Calculations on C9Ge2Sn3 (No. 160) (pressure: 1.5 GPa) with rev-vdW-DF2 yield a D(E) averaged from about 0.4 eV below to about 0.4 eV above E_F of 0.123 states/eV per atom.

With DFT-PBEsol, we obtain for HgLa2PbSi2 (No. 44) (+1.5% axial strain in the [100] direction) a lattice parameter along the a axis of 4.443 angstrom, a b-axis lattice constant of 4.531 angstrom, a lattice constant c of 15.13 angstrom, a density of 8.089 g/cm³, an avg. NN distance r_NN of 2.789 angstrom and a distance from silicon to the closest atom in its first coordination shell of 2.477 angstrom.

Calculations on Ni3PdSi8 (No. 65) with DFT-PBEsol yield a density of 5.098 g/cm³, an avg. NN distance r_NN of 2.349 angstrom, a lattice parameter along the a axis of 7.708 angstrom, a b-axis lattice constant of 11.13 angstrom, a lattice constant c of 3.851 angstrom and a ⟨d⟩ from the Pd site to its 8 NNs of 2.448 angstrom.

Calculations on ordered InSe0.75S0.25 (No. 156) with PET-OMat-S+D3(BJ) (machine-learned potential) yield a bulk modulus K of 27 GPa.

With SevenNet-l3i5 (machine-learned potential), we obtain for ordered HfNbSi1.5Ge0.5 (No. 6) a VRH shear modulus G of 65.73 GPa and a Young's modulus E in the Hill approximation of 172.7 GPa.

Calculations on sudburyite (PdSb) with vdW-DF-cx yield an atomic volume of 20.3 A^3/atom. Measurements on PdSb (P63/mmc) find a volume of 20.10 Å³/atom (diffraction).

With DFT-PBEsol, we obtain for ordered Cd0.5Hg0.5Te (No. 115) (pressure: 4 GPa) a relative change in volume ΔV/V_0 of -7.625 %.

Calculations on ordered VS1.5Te0.5 (No. 156) with DFT (LDA) (remark: doubtful: it includes the strain energy of another functional's geometry) yield a ΔH_f of -0.83 eV/atom.

Calculations on HfSi6TaTi (No. 3) with MACE-MPA-0 (machine-learned potential) yield a ΔH_f of -0.48 eV/atom.

With PW91, we obtain for Bi2GeSb2Se7 (No. 156) (remark: doubtful: it includes the strain energy of another functional's geometry) a ΔH_f of -0.30 eV/atom.

With DFT-r2SCAN, we obtain for Ag3CuNi2Sn2 (P-4m2) (+1.6% uniaxial strain along [100]) a D(E) averaged from about 0.2 eV below to about 0.2 eV above E_F of 0.421 states/eV per atom.

Calculations on a two-dimensional crystal of MoO10SiV2 (+3% in-plane uniaxial strain perpendicular to the shortest lattice vector) with DFT (LDA) yield a computed direct gap E_g,dir of 1.848 eV.

Calculations on Ba2TiSnO6 (Pmm2) (+1.5% biaxial strain in the (001) plane) with DFT-PBE yield a maximum first-shell bond length around titanium of 2.086 angstrom and a strain along the (001) plane normal of -1.237 %.

Calculations on zinc blende Si0.5Ge0.5 (No. 216) (under biaxial strain of -1.5% in the (001) plane) with SevenNet-0 (machine-learned potential) yield a minimum optical phonon frequency ω_min at the Γ point (imaginary modes negative) of 333.9 1/cm.

With DFT-r2SCAN, we obtain for GeSbZr (No. 129) a computed E_g of 0.00 eV.

With DFT-PBEsol, we obtain for BaMoP2O8 (C2/m) a magnetic moment per atom of 0.17 μB/atom.

Calculations on a two-dimensional crystal of CrI3 (+1.5% in-plane biaxial strain) with DFT-PBE yield a magnetic moment per atom of 0.75 μB/atom.

With DFT-PBE, we obtain for ZrN (P63/mmc) (started as NiAs type) (remark: doubtful: it includes the strain energy of another functional's geometry) a ΔH_f of -1.40 eV/atom. Experiment gives ZrN (Fm-3m) a formation enthalpy of -87 kcal/mol (298 K).

Calculations on LiNbO3-type MnO3Ti (under biaxial strain of -3% in the (0001) plane) with DFT-r2SCAN yield a highest spin moment of any atom of 4.360 Bohr magnetons, an elastic strain energy of 22.00 meV per atom and an average of the two in-plane principal stresses (tension taken as positive) of -10.92 GPa. In experiments on unstrained MnO3Ti (R3c), the ordered moment is 3.9 μB (for Mn, at 2 K, by neutron diffraction).

Calculations on GeRb4S4 (No. 215) (under biaxial strain of -1.5% in the (001) plane) with SevenNet-0 (machine-learned potential) yield an elastic strain energy of 1.091 meV per atom and an average of the two in-plane principal stresses (tension taken as positive) of -0.351 GPa.

With DFT-PBE, we obtain for HfN (P63/mmc) (+3.6% uniaxial strain along [0001], other dimensions held) a D(E) averaged from about 0.2 eV below to about 0.2 eV above E_F of 0.298 states/eV per atom, an elastic strain energy of 24.65 meV per atom and a uniaxial stress (tension positive) of 17.92 GPa.

Calculations on ordered Ba0.5Sr0.5ZrO3 (No. 225) with MACE-MPA-0+D3(BJ) (machine-learned potential) yield an atomic volume of 14.9 A^3/atom.

With DFT-PBE, we obtain for CoMnSe (No. 216) (in the MnCoTe lattice) a D(E) averaged from about 0.2 eV below to about 0.2 eV above E_F of 0.797 states/eV per atom, an average electron speed at the Fermi level of 2.201 10⁵ m/s, a spin polarization ratio near the Fermi energy of 94.40 % and a highest spin moment of any atom of 3.595 Bohr magnetons.

With DFT-HSE06, we obtain for rock salt BrK a computed E_g of 5.72 eV. Measurements on it find a band gap of 7.4 eV.